Calculated properties

Task: estimate the r2SCAN meta-GGA result for Rb2AlH2F3 (space group Cmmm).
Answer: net moment 0.00 μB/atom

Q: What does r2SCAN meta-GGA give for BeZnSn2As4 (space group I-4)?
A: The net moment is 0.00 μB/atom.

Task: estimate the optB86b-vdW result for pilsenite (Bi4Te3).
Answer: net moment 0.00 μB/atom

Q: What does r2SCAN meta-GGA give for TbFe2Al (space group P-3m1) (remark: 4f moments left out)?
A: The net moment is 1.08 μB/atom.

Q: What does r2SCAN meta-GGA give for BaPtZn3 (space group Imma)?
A: The net moment is 0.00 μB/atom.

Q: What does GGA-PBEsol give for MnP-type IrSi (space group Pnma)?
A: The net moment is 0.00 μB/atom.

Q: What does r2SCAN meta-GGA give for AuCd2 (space group P6_3/mmc)?
A: The net moment is 0.00 μB/atom.

Task: estimate the r2SCAN meta-GGA result for GdFeO3-type BiMnO3.
Answer: net moment 0.80 μB/atom
When BiMnO3 (monoclinic distorted perovskite, C2/c) is measured, the saturation moment per atom is 0.72 μB (ceramic, 5 K, magnetometry).

Q: What does r2SCANh give for Mg2BiN (space group R-3m)?
A: The net moment is 0.00 μB/atom.

Q: What does r2SCAN+U give for MnWO4 (space group P2/c)?
A: The net moment is 0.00 μB/atom.

Q: What does r2SCAN meta-GGA give for ThMn6Ga2Sn4 (space group P6/mmm) (remark: the magnetic order is undecided)?
A: The net moment is 1.62 μB/atom.

Task: estimate the r2SCAN meta-GGA result for ordered Ti2Ga0.5Al2.5 (space group P4/m).
Answer: net moment 0.00 μB/atom

Q: What does HSE06+D3 give for ordered Cd0.75Zn0.25Te (space group I-42m)?
A: The net moment is 0.00 μB/atom.

Task: estimate the r2SCAN meta-GGA result for Li2Ca2Si5O13 (space group P-1).
Answer: net moment 0.00 μB/atom

Task: estimate the r2SCAN meta-GGA result for SrIr3Ga2 (space group P6/mmm).
Answer: net moment 0.00 μB/atom

Task: estimate the r2SCAN meta-GGA result for InRhO3 perovskite.
Answer: net moment 0.00 μB/atom

Q: What does HSE06 hybrid DFT give for Cu2GaBS4 (space group I-4)?
A: The net moment is 0.00 μB/atom.

Task: estimate the GGA-PBEsol result for ScTiAs (space group P4/nmm).
Answer: net moment 0.00 μB/atom

Q: What does r2SCAN+U give for AgV2O6 (space group P-1)?
A: The net moment is 0.00 μB/atom.

Q: What does r2SCAN meta-GGA give for MoRu3 (space group P6_3/mmc)?
A: The net moment is 0.00 μB/atom.

Task: estimate the vdW-DF-cx result for Y3Te4 (space group R3m).
Answer: net moment 0.00 μB/atom

Task: estimate the r2SCAN meta-GGA result for Mg3ZnTe4 (space group I-42m).
Answer: net moment 0.00 μB/atom

Q: What does r2SCAN meta-GGA give for Ba2Zn3In5 (space group Ibam)?
A: The net moment is 0.00 μB/atom.

Task: estimate the r2SCAN meta-GGA result for Ge3Te4 (space group C2/m).
Answer: net moment 0.00 μB/atom